[r²SCAN+U] MnTcF6 (R-3): atomic volume = 14.1 Å³ per atom
[r²SCAN] Ca2HgTeO6 (P2_1/c): atomic volume = 13.2 Å³ per atom
[GGA-PBEsol] K4(CO3)(O2) (P2_1/m): atomic volume = 18.7 Å³ per atom
[r²SCANh] MnCrO4 (P2/c): atomic volume = 9.1 Å³ per atom [expt.: MnCrO4 (Cmcm): volume 12.84 Å³/atom (298 K, diffraction)]
[r²SCAN] Rb2Be2MnS4 (C2/c): atomic volume = 21.5 Å³ per atom
[HSEsol] RbTl4F5 (I4/m): atomic volume = 21.4 Å³ per atom
[r²SCAN] TiMn4ZnGa2 (I4_1/amd): atomic volume = 14.2 Å³ per atom
[r²SCAN+rVV10] K2Lu2CuO5 (P-3m1): atomic volume = 14.2 Å³ per atom
[r²SCAN] La2AgO4 (I4/mmm): atomic volume = 15.3 Å³ per atom
[HSE06+D3] K2TcCl6 (Fm-3m): atomic volume = 25.1 Å³ per atom
[r²SCAN+rVV10] Cs4I3Cl (Pmmm): atomic volume = 43.9 Å³ per atom
[r²SCAN+D3] PBr6Cl11 (R3): atomic volume = 29.1 Å³ per atom